DFT results

According to DFT-HSE06, Ba2LaNbO6 [C2/m] has a calculated width of the largest electronic gap close to EF of 4.618 eV and a calculated E_LUMO − E_HOMO of 4.618 eV.
At the DFT-HSE06 level, Cd4SnGeO8 [C2/m] shows a calculated width of the largest electronic gap close to EF of 1.825 eV and a calculated E_LUMO − E_HOMO of 1.825 eV.
According to DFT-HSE06, a neutral Cu interstitial in K3InCl6 [R-3] (30-atom cell) has a calculated width of the largest electronic gap close to EF of 2.000 eV, a calculated E_LUMO − E_HOMO of 1.212 eV, a net magnetic moment of the simulation cell (spin only) of 1 μ_B and a maximum atom-resolved spin moment of 0.248 μ_B.
At the r2SCAN50 level, a neutral oxygen vacancy in calcite-type FeBO3 [R-3c] (40 atoms/cell) (remark: doubtful) shows a calculated width of the largest electronic gap close to EF of 4.667 eV.
At the DFT-HSE06 level, Pb3SnSSe3 [Amm2] shows a calculated width of the largest electronic gap close to EF of 0.404 eV and a calculated E_LUMO − E_HOMO of 0.404 eV.
According to DFT-HSE06, Ga3Al4P7 [Imm2] has a calculated width of the largest electronic gap close to EF of 2.202 eV and a calculated E_LUMO − E_HOMO of 2.202 eV.
According to HSE06+D3(BJ), VS2N3Cl2 [P-1] has a calculated width of the largest electronic gap close to EF of 1.626 eV and a calculated E_LUMO − E_HOMO of 1.626 eV.
At the DFT (LDA) level, a sulfur-on-oxygen substitution in tetragonal scheelite BiVO4 (6.25% S-doped) shows a calculated width of the largest electronic gap close to EF of 1.611 eV and a calculated E_LUMO − E_HOMO of 1.611 eV.
At the r2SCAN+rVV10 level, As substituting for Te in AgInTe2 [I-42d] (1 in 16) shows a calculated width of the largest electronic gap close to EF of 0.468 eV and a calculated E_LUMO − E_HOMO of 0.000 eV. Experimentally, undoped AgInTe2 (chalcopyrite, I-42d) has a band gap of 0.96 eV.
At the evGW@r2SCAN level, Ag substituting for Na in NaH3PNO3 [P63] (1 in 6) shows a calculated width of the largest electronic gap close to EF of 7.747 eV and a calculated E_LUMO − E_HOMO of 7.747 eV.
At the DD-r2SCANH level, wurtzite CdTe [P63mc] shows a calculated width of the largest electronic gap close to EF of 1.937 eV and a calculated E_LUMO − E_HOMO of 1.937 eV. In the lab, CdTe (wurtzite, P63mc) shows a band gap of 1.53 eV (nanostructure, micro-photoluminescence).
According to DFT-r2SCAN, a carbon-on-nitrogen substitution (next to 3 Ga and 3 Sc) in Sc2GaAl2N5 [R-3m] (5% C-doped) has a calculated width of the largest electronic gap close to EF of 1.421 eV and a calculated E_LUMO − E_HOMO of 0.000 eV.
At the DFT (LDA) level, a neutral cadmium vacancy (site 3 of 4) in ordered CdS0.75Se0.25 [P3m1] (32 atoms/cell) shows a calculated width of the largest electronic gap close to EF of 0.775 eV and a calculated E_LUMO − E_HOMO of 0.000 eV.
At the DD-r2SCANH level, a neutral Mg vacancy (site 1 of 3) in CaMg6ZnO8 [P4/mmm] (32-atom cell) (remark: doubtful: the moment doesn't fit the electron count, so bands are partly filled on this k-mesh) shows a calculated width of the largest electronic gap close to EF of 4.431 eV, a calculated E_LUMO − E_HOMO of 0.000 eV, a net magnetic moment of the simulation cell (spin only) of 1.5 μ_B and a maximum atom-resolved spin moment of 0.256 μ_B.
At the GW (G₀W₀@r2SCAN) level, 2H-SnS2 [P-3m1] shows a calculated width of the largest electronic gap close to EF of 2.441 eV and a calculated E_LUMO − E_HOMO of 2.441 eV. In experiments on it, the band gap is 2.1 eV (berndtite).
At the r2SCAN+SOC level, a nitrogen-on-carbon substitution (site 2 of 2) in ordered Si3.5Ge1.5C2 [R3] (25% N-doped) shows a calculated width of the largest electronic gap close to EF of 0.817 eV and a calculated E_LUMO − E_HOMO of 0.000 eV.
According to DFT-r2SCAN, a barium-on-calcium substitution in ordered Sr0.75Ca0.25O [Cmmm] (1 of 4 replaced) has a calculated width of the largest electronic gap close to EF of 3.572 eV and a calculated E_LUMO − E_HOMO of 3.572 eV.
According to B3LYP, a rhenium-on-germanium substitution in double perovskite MgLa2GeO6 (1 of 4 replaced) has a calculated width of the largest electronic gap close to EF of 3.167 eV, a calculated E_LUMO − E_HOMO of 3.167 eV and a net magnetic moment of the simulation cell (spin only) of 3 μ_B.
According to r2SCAN+D4, AgCNS [Pnnm] has a calculated width of the largest electronic gap close to EF of 2.790 eV and a calculated E_LUMO − E_HOMO of 2.790 eV. In experiments on AgCNS (C2/c), the band gap is 3.4 eV (powder, nanostructure, diffuse reflectance).
According to DFT-HSE06, a neutral tellurium vacancy (next to 1 Mg, 2 Pb and 3 Sn) in MgPbSn2Te4 [P2/m] (32 atoms/cell) has a calculated width of the largest electronic gap close to EF of 0.245 eV and a calculated E_LUMO − E_HOMO of 0.245 eV.
At the DD-r2SCANH level, Na2ScCrO4 [P2/m] shows a calculated width of the largest electronic gap close to EF of 5.431 eV, a calculated E_LUMO − E_HOMO of 5.431 eV and a maximum atom-resolved spin moment of 2.908 μ_B.
According to DFT-HSE06, Li2NbO3 [C2/m] has a calculated width of the largest electronic gap close to EF of 2.416 eV and a calculated E_LUMO − E_HOMO of 1.662 eV.
According to HISS+SOC, BiIn3Sb2Te9 [P1] has a calculated width of the largest electronic gap close to EF of 0.380 eV and a calculated E_LUMO − E_HOMO of 0.380 eV.
At the B3PW91 level, RhCo3Sb12 [R-3] shows a calculated width of the largest electronic gap close to EF of 0.629 eV and a calculated E_LUMO − E_HOMO of 0.629 eV.
At the HISS level, a silicon-on-tin substitution in chalcopyrite ZnSnAs2 [I-42d] (1 of 8 replaced) shows a calculated width of the largest electronic gap close to EF of 1.301 eV and a calculated E_LUMO − E_HOMO of 1.301 eV. When undoped ZnSnAs2 (chalcopyrite, I-42d) is measured, the band gap is 0.73 eV (300 K).
According to TASK, a sulfur-on-oxygen substitution (next to 1 P) in Y2VPO8 [I-4m2] (1 of 24 replaced) has a calculated width of the largest electronic gap close to EF of 3.077 eV and a calculated E_LUMO − E_HOMO of 3.077 eV.
According to HSE06+D3(BJ), Au4FBr3 [Cmm2] has a calculated width of the largest electronic gap close to EF of 2.133 eV and a calculated E_LUMO − E_HOMO of 2.133 eV.
According to r2SCAN+rVV10+SOC, Lu substituting for K in rhombohedral KNbO3 [R3m] (1 in 7) has a calculated width of the largest electronic gap close to EF of 2.360 eV and a calculated E_LUMO − E_HOMO of 0.000 eV.
At the DFT-r2SCAN level, Pb2AlTaO6 [Fm-3m] shows a calculated width of the largest electronic gap close to EF of 3.214 eV and a calculated E_LUMO − E_HOMO of 3.214 eV.
At the DFT-PBEsol level, neutral interstitial rubidium in Rb2ZnGe [Cmcm] (32 atoms/cell) shows a calculated width of the largest electronic gap close to EF of 0.321 eV and a calculated E_LUMO − E_HOMO of 0.000 eV.
According to MVS, a selenium-on-chlorine substitution in CrFCl2 [Immm] (1 of 16 replaced) has a calculated width of the largest electronic gap close to EF of 1.508 eV and a calculated E_LUMO − E_HOMO of 1.508 eV.
According to mTASK, orthorhombic InS [Pnnm] has a calculated width of the largest electronic gap close to EF of 1.881 eV and a calculated E_LUMO − E_HOMO of 1.881 eV. When it is measured, the band gap is 2.07 eV (β, orthorhombic, indirect).